Calculated properties

- LaPtSi (I4₁md), -1.5% biaxial strain in the (001) plane: DFT-HSE06 (remark: without LO-TO splitting) top optical phonon 332 cm-1
- Sc3SbTe2 (Immm): PET-OMAD-S (machine-learned potential) (remark: without LO-TO splitting) top optical phonon 234 cm-1
- ScAlN₂ (P4/nmm): DFT-r2SCAN (remark: without LO-TO splitting) top optical phonon 805 cm-1
- TaAs₂ (P6₄22): PET-OMat-S (machine-learned potential) (remark: without LO-TO splitting) top optical phonon 207 cm-1; vs measured: TaAs2 (monoclinic, C2/m): highest zone-centre phonon = 286.3 cm⁻¹ (single crystal, 10 K, polarized Raman scattering)
- RbNaCdF₆ (P312): DFT-HSE06 (remark: doubtful: a missing or small moment may come from starting with too little spin, or none; without LO-TO splitting) top optical phonon 451 cm-1
- ZrHf₂S₂Se₄ (P-3m1): r2SCAN+rVV10 (remark: without LO-TO splitting) top optical phonon 310 cm-1
- Na₃BrF₂ (P-3m1): PET-MAD-S 1.6 (machine-learned potential) (remark: without LO-TO splitting) top optical phonon 304 cm-1
- alpha-Si₃N₄ (P31c), +4.5% biaxial strain in the (11-20) plane, other dimensions held: DFT-r2SCAN (remark: without LO-TO splitting) top optical phonon 951 cm-1; vs measured: unstrained Si3N4 (P31c): highest zone-centre phonon = 1034 cm⁻¹ (powder, Raman spectroscopy at room temperature)
- Heusler TiPd₂In: PET-OMat-S (machine-learned potential) (remark: without LO-TO splitting) top optical phonon 173 cm-1
- TaTe4 (P4/mcc), +1.6% uniaxial strain along [001], other dimensions held: DFT-r2SCAN (remark: without LO-TO splitting) top optical phonon 175 cm-1
- Ti₄InC₂As (P-6m2): DFT-PBEsol (remark: without LO-TO splitting) top optical phonon 631 cm-1
- Nb₂Ru₃Co (R-3m), on the lattice of Nb2Fe3Co: DFT-HSE06 (remark: doubtful: a control may not isolate what it is meant to, or may not be quite as described; without LO-TO splitting) top optical phonon 307 cm-1
- CsKH₄N₂ (Pm): DFT-PBEsol (remark: without LO-TO splitting) top optical phonon 3361 cm-1
- Au2CuZn (P4/mmm): MACE-MPA-0 (machine-learned potential) (remark: doubtful: it relaxed to a cell whose proportions differ from the given one's by over 8%; without LO-TO splitting) top optical phonon 154 cm-1
- Li4HF3 (Pm-3m): r2SCAN+D4 (remark: without LO-TO splitting) top optical phonon 986 cm-1
- Ag2InGaO4 (P-3m1): DFT-r2SCAN (remark: without LO-TO splitting) top optical phonon 670 cm-1
- Ti₂Pt₃Ga (P4/mmm): MACE-MPA-0 (machine-learned potential) (remark: without LO-TO splitting) top optical phonon 228 cm-1
- ScIrRhGa (F-43m), on the lattice of ScIrCoGa: DFT-HSE06 (remark: without LO-TO splitting) top optical phonon 311 cm-1
- YNbN₂ (P6₃/mmc): PET-OMAD-S (machine-learned potential) (remark: without LO-TO splitting) top optical phonon 635 cm-1
- PtTe₂ (P-3m1), -2.4% biaxial strain in the (0001) plane, other dimensions held: SevenNet-0 (machine-learned potential) (remark: without LO-TO splitting) top optical phonon 116 cm-1
- CsAgAsCl₆ (C2), -0.5% uniaxial strain along [001]: DFT-PBEsol (remark: without LO-TO splitting) top optical phonon 287 cm-1
- DyZr₂N₃ (P-3m1): PET-OMat-S (machine-learned potential) (remark: without LO-TO splitting) top optical phonon 474 cm-1
- HfZrNiS₄ (Cm), -1% biaxial strain in the (001) plane: PET-OMat-S+D3(BJ) (machine-learned potential) (remark: without LO-TO splitting) top optical phonon 402 cm-1
- Sn₂Pb₃Si₃ (Cmm2): DFT-r2SCAN (remark: without LO-TO splitting) top optical phonon 368 cm-1